Simulation summary

Experimentally, TaC (Fm-3m) has a volume of 11.04 Å³/atom (diffraction). According to PET-MAD-S 1.6 (machine-learned potential), rock-salt tantalum(IV) carbide has a volume per atom of 11.1 A^3/atom.